Simulation summary

compound, symmetry, case, theory, remark, result, measured
Ti2HfTaC2N2, Cm, 1 + 1 superlattice, DFT (LDA), -, electronic density of states near the Fermi level (within about 0.4 eV) 0.357 states/eV per atom, -
Fe₂RuRhPt₂, "P4mm, tetragonal", 1/1 SL, PBEsol+DMFT, not the ground state, maximum dynamically screened moment of a d shell in the paramagnetic state 2.280 μ_B; maximum short-time (τ = 0) d-shell moment 2.669 μ_B, -
CdSc2O, R-3m, -, DFT-PBEsol, -, incompressibility 103 GPa, -
Nb₄Co₆SiGe, "P3̄m1, trigonal", 1/1 SL, MACE-MPA-0 (machine-learned potential), -, incompressibility 226 GPa, -
post-perovskite MgGeO₃, -, -, revM11, -, strong optical absorption onset E_onset at 10 μm⁻¹ 11.22 eV; reflectance at 589 nm 5.474 %; n at 589 nm 1.611; extinction coefficient k at 589 nm 0.000; n at 193 nm 1.672; extinction coefficient k at 193 nm 0.000, "MgGeO3 (phase not stated): refractive index 1.755 (at 589 nm, middle principal value)"
rutile CuF₂, "P4₂/mnm, tetragonal", -, TPSS, -, magnetic moment per atom 0.33 μB per atom, -
FeRuSi₄, "P4/mmm, tetragonal", 1/1 SL, rMS-RPBEl, -, atomic volume 13.3 Å^3/atom, -
TiFe4Zn, F-43m, -, v2-sregTM, doubtful, electronic density of states near the Fermi level (within about 0.4 eV) 0.687 states/eV per atom; spin polarization ratio near the Fermi energy -7.54 %; highest spin magnetic moment among all atomic sites 1.681 μ_B, -
Pb₂Mg₂Sn₂Te₃Se₃, "Pm, monoclinic", 1/1 SL, DFT-PBEsol, -, mass per unit volume 6.477 g/cm³; average nearest-neighbor distance 2.870 Å; lattice parameter a 7.503 Å; b-axis length 4.259 Å; unit-cell parameter c 10.59 Å; lattice angle β of the conventional cell 90.82 deg, -
SrY₂S₄, "P2/m, monoclinic", -, DFT-HSE06, -, atomic volume 27.0 Å^3/atom, -
ScPd, Pm-3m, -, DFT (LDA), doubtful: it includes the strain energy of another functional's geometry, heat of formation -0.93 eV/atom, formation enthalpy -179 kJ/mol
Ti₃Sb, "Cmcm, orthorhombic", -, OFR2, -, electronic density of states near the Fermi level (within about 0.4 eV) 1.104 states/eV per atom, -
δ′-NbN, -, -, r2SCAN-L, doubtful: it includes the strain energy of another functional's geometry, heat of formation -1.29 eV/atom, NbN (phase not stated): formation enthalpy -1.218 eV/atom (298 K)
MoW3, Immm, -, DFT-r2SCAN, -, electronic density of states near the Fermi level (within about 0.4 eV) 0.466 states/eV per atom, -
NaLiPbGeBr₃Cl₃, "R3, rhombohedral", 2/2 SL, DFT-PBEsol, -, heat of formation -1.25 eV/atom, -
LiCu₄In, "F4̄3m, cubic", -, DFT-PBEsol, -, heat of formation -0.09 eV/atom, -
Rb2AgCuTe2, P-6m2, -, DFT-r2SCAN, -, atomic volume 33.0 Å^3/atom, -
cubic NaNbO₃, -, -, evGW@r2SCAN, -, computed band gap 3.41 eV, band gap 3.29 eV (cubic perovskite)
Sc4AuCuAgCd, R-3m, 2 + 2 superlattice, SevenNet-0 (machine-learned potential), -, atomic volume 20.0 Å^3/atom, -
MnCu4ZnInGa, P4/mmm, 1 + 1 superlattice, EV93, -, electronic density of states near the Fermi level (within about 0.4 eV) 0.349 states/eV per atom; spin polarization ratio near the Fermi energy -20.58 %; highest spin magnetic moment among all atomic sites 3.450 μ_B, -
Hf₂ZnN, "Cmcm, orthorhombic", -, SG4, doubtful: it includes the strain energy of another functional's geometry, heat of formation -1.10 eV/atom, -
CuSbTe2, R-3m, -, DFT-r2SCAN, -, mass per unit volume 5.135 g/cm³; average nearest-neighbor distance 2.578 Å; lattice parameter a 4.497 Å; unit-cell parameter c 24.40 Å; avg. distance from Sb to its 6 NNs 3.079 Å, "a = 4.22, c = 29.9 Å (Bi2Te3-like hexagonal, 298 K)"
Ni₈N, "Fm3̄m, cubic", -, SevenNet-l3i5 (machine-learned potential), -, Voigt-Reuss-Hill Poisson ratio ν_VRH 0.388; longitudinal wave velocity of the polycrystalline aggregate 6.334 km/s; shear sound speed (polycrystalline) 2.708 km/s; Debye temperature from elastic constants 416.7 K, -
AgGaSeS, "Pmm2, orthorhombic", 3/3 SL, B3LYP, -, computed band gap 1.45 eV, "AgGaSeS (alloy, I-42d): band gap 2.33 eV (nanostructure, UV-vis absorption edge extrapolation)"
CaLaCu₂Ge₄, "Amm2, orthorhombic", -, DFT-r2SCAN, -, electronic density of states near the Fermi level (within about 0.4 eV) 0.311 states/eV per atom, -
Nb2Co3Ru, R-3m, -, DFT-PBEsol, -, electronic density of states near the Fermi level (within about 0.4 eV) 1.451 states/eV per atom; Hill shear modulus 117.4 GPa; VRH Young's modulus 307.0 GPa; elastic stiffness coefficient c11 432.6 GPa; elastic stiffness coefficient c12 178.5 GPa; elastic stiffness coefficient c13 184.6 GPa, -
Sn₂Ge₂SSe₃, "Pm, monoclinic", 2/2 SL, r2SCAN+rVV10, -, heat of formation -0.34 eV/atom, -
SrLaCo, "Cmcm, orthorhombic", -, DFT-r2SCAN, -, heat of formation 0.11 eV/atom, -
NbCoGe, "Pnma, orthorhombic", -, DFT-r2SCAN, -, electronic density of states near the Fermi level (within about 0.4 eV) 0.540 states/eV per atom, -
CrSCl, -, "two-dimensional (2D) nanosheet, bilayer, 180° twist, Cl on top of Cl", LAK, doubtful, CBM depth below vacuum 5.65 eV, -
BeAlGaTe4, P1, 2 + 2 superlattice, PET-OMat-S+D3(BJ) (machine-learned potential), -, atomic volume 27.9 Å^3/atom, -
SrAuAs, "P6₃/mmc, hexagonal", -, AM05, -, reflectance at 589 nm 49.57 %; n at 589 nm 3.842; extinction coefficient k at 589 nm 2.651; n at 193 nm 1.607; extinction coefficient k at 193 nm 1.581, -